We ran HSE06 on SrCdF4 (I41/a) and found that its volume is 15.2 A^3/atom.
We ran PBEsol on Sn3C (R-3m) and found that its heat of formation is 0.59 eV/atom.
When Mg2SiO4 (Fd-3m) (+3% uniaxial strain along [111]) is calculated with PBEsol+D3(BJ), the volume is 9.5 A^3/atom. Experiment gives unstrained Mg2SiO4 (Fd-3m) a volume of 9.36 Å³/atom (diffraction).
When trititanium aluminide (Pmmn) is calculated with r2SCAN, the lattice parameter along the a axis is 4.650 Å, the b lattice parameter is 5.586 Å, the lattice parameter c is 5.123 Å, the crystal density is 4.257 g cm⁻³ and the mean nearest-neighbor separation is 2.781 Å. Measurements on Ti3Al (P63/mmc) find a density of 4.2 g/cm³.
When Cd2InKS2Se2 (Fmm2) is calculated with GW (G₀W₀@r2SCAN), the calculated energy gap is 2.13 eV.
We ran PBEsol on InAlPAs (P3m1) and found that its calculated energy gap is 0.87 eV.
We ran r2SCAN on La4Na2OS11Ta2 (P1) (under an applied pressure of 1.5 GPa) and found that its lowest zone-center optical phonon frequency (negative if imaginary) is 43.26 cm^-1, its mean high-frequency relative permittivity is 7.029 and its orientationally averaged refractive index in the long-wavelength limit is 2.651.
We ran r2SCAN on Cu2Au3Sn (C2/m) (remark: doubtful: it relaxed to a cell whose proportions differ from the given one's by over 8%) and found that its calculated energy gap is 0.00 eV.
When Br3CsCuFr3 (Amm2) is calculated with r2SCAN, the crystal density is 4.456 g cm⁻³, the mean nearest-neighbor separation is 3.687 Å, the lattice parameter along the a axis is 5.255 Å, the b lattice parameter is 14.84 Å, the lattice parameter c is 10.56 Å and the mean interatomic distance between francium and its 6 nearest neighbouring atoms is 3.727 Å.
We ran AM05 on AsCa4OSb (I4mm) and found that its effective mass of electrons is 0.23 m0.
When B2 AlPd (Pm-3m) is calculated with MACE-MPA-0 (machine-learned potential), the volume is 14.4 A^3/atom.
We ran optB88-vdW on I3Te (Cm) (constrained to the TeBr3 lattice) (remark: without LO-TO splitting) and found that its top zone-centre optical mode is 195 cm^-1.
We ran PBEsol on AgNiSn (P4/nmm) and found that its lowest zone-center optical phonon frequency (negative if imaginary) is 74.92 cm^-1.
We ran HSE06+D3(BJ) on Mo2S8SnW (P-6m2) and found that its volume is 17.7 A^3/atom.
When BiSbAlS4Cl (Cm) (on the lattice of BiSbAlS4Br) is calculated with HSE06+D3(BJ), the calculated Eg (direct) is 2.336 eV.
We ran MACE-MPA-0 (machine-learned potential) on Ag3As2O8Sc (C2/m) (+1% uniaxial strain parallel to [010]) and found that its strain energy per atom is 0.377 meV/atom and its uniaxial normal stress (compression negative) is 0.854 GPa.
We ran rVV10 on H5I2N (Imm2) and found that its effective mass of electrons is 0.31 m0.
When AlGa5N6 (P3m1) is calculated with r2SCAN (remark: without LO-TO splitting), the top zone-centre optical mode is 796 cm^-1.
We ran r2SCAN on CLiLuO6Si (R3) (remark: doubtful: the cell and its end members may not have kept one structure) and found that its LiLuC2O6–LiLuSi2O6 mixing energy (R-3 endmembers as reference) is 108.0 meV/atom.
We ran r2SCAN on Cs2F4Sr (I4/mmm) (under an applied pressure of 4 GPa) and found that its lowest zone-center optical phonon frequency (negative if imaginary) is 44.49 cm^-1.
When In5PAs4 (I-4m2) is calculated with PET-OMAD-S+D3(BJ) (machine-learned potential) (remark: without LO-TO splitting), the top zone-centre optical mode is 313 cm^-1.
We ran PBEsol on Au2CsK3P2 (Pm) and found that its volume is 29.1 A^3/atom.
When Bi3Sc4Te (Cmmm) is calculated with PET-MAD-S 1.6 (machine-learned potential), the heat of formation is -1.00 eV/atom.
We ran PBEsol on dicopper antimonide (Fm-3m) and found that its electronic density of states near the Fermi level (within about 0.2 eV) is 0.360 states/eV per atom and its average vF is 9.358 10⁵ m/s.